| Formula | Symmetry | System | Method | Remark | Result | lab value |
|---|---|---|---|---|---|---|
| Zr(10-11)/Hf2S(10-10) stack | - | - | r²SCAN+rVV10 | - | work of separation W_sep 3.06 J/m²; shortest interatomic distance across the interface 2.61 Å; contact potential Vc -0.543 eV | - |
| Ta(100)/ZnF2(100) stack | - | - | r²SCAN+rVV10 | - | shortest interatomic distance across the interface 2.05 Å; interface dipole (ID) -2.28 eV | - |
| orthorhombic SrZrO3(001)/AlAs(110) stack | - | - | r²SCAN+rVV10 | - | work of separation W_sep 1.84 J/m²; shortest interatomic distance across the interface 1.77 Å; interface dipole (ID) -1.48 eV | - |
| N2Nb3 | Pbcn, no. 60 | - | r²SCAN+rVV10 | - | bulk modulus 282 GPa | - |
| ZrGe2 on CdSe(10-10) | - | - | r²SCAN with HSE06 band edges | this method failed a lab check: a barrier's change between two contacts on one III–V crystal; this method failed a lab check: a barrier's change between two nitrides or other such compounds on Si or Ge | Schottky barrier height for electrons 0.189 eV; Schottky barrier height for holes 1.23 eV | - |
| B2Fe2Mn3 | I41/amd, no. 141 | - | r²SCAN | - | calculated band gap Eg 0.00 eV | - |
| CsLaO2 | R-3m | - | r²SCAN | - | magnetic moment per atom 0.00 μ_B/atom | - |
| NbC(100)/MgO(100) stack, fit 2 | - | - | r²SCAN+rVV10 with HSE06 band edges | this method failed a lab check: a barrier's change between two metals on one substrate | Schottky barrier height for electrons 3.22 eV; Schottky barrier height for holes 3.47 eV | - |
| junction between β-(In0.25Ga0.75)2O3 and β-Al0.5In0.25Ga1.25O3, pseudomorphic on β-In0.25Ga1.75O3(−201) | - | - | a dielectric-dependent hybrid+SOC | this method failed a lab check: barrier for holes | valence band offset of the first layer with respect to the second layer 0.0761 eV | - |
| CaO3Pd | Pnma, no. 62 | - | r²SCAN | - | bulk modulus 168 GPa | - |
| TiSe2(0001)/Ho(0001) stack, fit 2 | - | - | r²SCAN+rVV10 | - | work of separation W_sep 2.43 J/m²; shortest interatomic distance across the interface 2.71 Å; contact potential Vc 2.22 eV | - |
| I4/mmm In(101) on P63mc GaN(0001)B, fit 4 | - | - | r²SCAN+rVV10 | - | shortest interatomic distance across the interface 2.26 Å | - |
| ScPt3(100)/cubic CuI(100) stack | - | - | r²SCAN+rVV10 with HSE06 band edges | this method failed a lab check: a barrier's change between two metals on one substrate | Schottky barrier height for electrons 2.01 eV; Schottky barrier height for holes 0.549 eV | - |
| MoSe2(0001) covered by CaO(100) | - | - | r²SCAN+rVV10 with HSE06 band edges | - | valence band offset of the film with respect to the substrate -0.318 eV; conduction band offset of the film with respect to the substrate 3.59 eV | - |
| Au(111)/ZnTe(111)A stack, fit 4 | - | - | r²SCAN+rVV10 with HSE06 band edges | this method failed a lab check: a barrier's change between two metals on one substrate | Schottky barrier height for electrons 1.43 eV; Schottky barrier height for holes 0.599 eV | Au on ZnTe: Schottky barrier for holes 0.65 eV |
| Ca2O6PbTi | Pmn21, no. 31 | - | GGA-PBEsol | - | modulus of elasticity in shear 75 GPa; Young's modulus of elasticity 194 GPa | - |
| RbTbS2(10-14) covered by ZrS3(001) | - | - | r²SCAN+rVV10 with HSE06 band edges | 4f levels left out | valence band offset of the film with respect to the substrate -1.12 eV; conduction band offset of the film with respect to the substrate -2.28 eV | - |
| triclinic HfZrO4(001) [baddeleyite (001)] covered by NaF(100), fit 2 | - | - | r²SCAN+rVV10 with HSE06 band edges | - | valence band offset of the film with respect to the substrate -2.26 eV; conduction band offset of the film with respect to the substrate 1.21 eV | - |
| R-3m RbLuS2(10-14) on P4mm BaTiO3(110), fit 3 | - | - | r²SCAN+rVV10 with HSE06 band edges | - | valence band offset of the film with respect to the substrate 2.34 eV; conduction band offset of the film with respect to the substrate 2.29 eV | - |
| (111) PZr3 surface | P42/n, no. 86 | - | r²SCAN | - | WF 3.59 eV | - |
| Ag3Sn(100)/Cu2O(111) stack | - | - | r²SCAN+rVV10 | - | shortest interatomic distance across the interface 2.26 Å; interface dipole (ID) -0.0111 eV | - |
| film of Ag(111) on anatase-type TiO2(101) | - | - | r²SCAN+rVV10 with HSE06 band edges | - | Schottky barrier height for electrons 0.201 eV | Ag on TiO2: Schottky barrier for electrons 0.9 eV (approximate, after annealing in air at 250 C for 1 h, I-V) |
| C2HfTa | R-3m, no. 166 | partner: Al(001) | r²SCAN+rVV10 | - | work of adhesion to Al(001) (r2SCAN+rVV10) 1.78 J/m²; r2SCAN+rVV10 wetting ratio with Al(001) 0.73; interface energy with Al(001) (r2SCAN+rVV10) 1.52 J/m² | - |
| junction between In0.75Ga0.25As0.4375P0.5625 and In0.5Al0.5As0.75P0.25, pseudomorphic on InP(001) | - | - | HSE06+SOC | - | conduction band offset of the second layer with respect to the first layer 0.478 eV; valence band offset of the first layer with respect to the second layer 0.111 eV; calculated band gap of the first layer 0.999 eV; calculated band gap of the second layer 1.59 eV | - |
| Pt(111)/NiSi2(111) stack | - | - | r²SCAN+rVV10 | - | work of separation W_sep 4.07 J/m²; shortest interatomic distance across the interface 2.24 Å; contact potential Vc 1.19 eV | - |
| CrV3 | R-3m, no. 166 | - | r²SCAN | - | bulk modulus 149 GPa | - |
| B2Co5Fe8 | I41/amd, no. 141 | - | r²SCAN | - | E_form -0.22 eV per atom | - |
| hexagonal heptachromium tricarbide | P63mc, no. 186 | - | r²SCAN | - | mean atomic volume 9.3 Å³/atom | Cr7C3 (Pnma): volume 9.63 Å³/atom (diffraction) |
| PbS(110) covered by Mg2PN3(100) | - | - | r²SCAN+rVV10 with HSE06 band edges | - | valence band offset of the film with respect to the substrate -0.419 eV; conduction band offset of the film with respect to the substrate 4.29 eV | - |
| 1L-HfS2 contacted by Ag(110) | - | - | r²SCAN+rVV10 with HSE06 band edges | this method failed a lab check: a barrier's change between two contacts, against spectra | Schottky barrier height for electrons 0.244 eV; Schottky barrier height for holes 1.81 eV | - |
| KTaO3(110)/LaTaO4(001) stack, fit 2 | - | - | r²SCAN+rVV10 | - | work of separation W_sep 1.17 J/m²; shortest interatomic distance across the interface 2.21 Å; interface dipole (ID) -1.71 eV | - |
| Fm-3m HfN(100) on Cmcm TaB(010) | - | - | r²SCAN+rVV10 | - | work of separation W_sep 6.24 J/m²; shortest interatomic distance across the interface 2.20 Å; contact potential Vc -2.20 eV | - |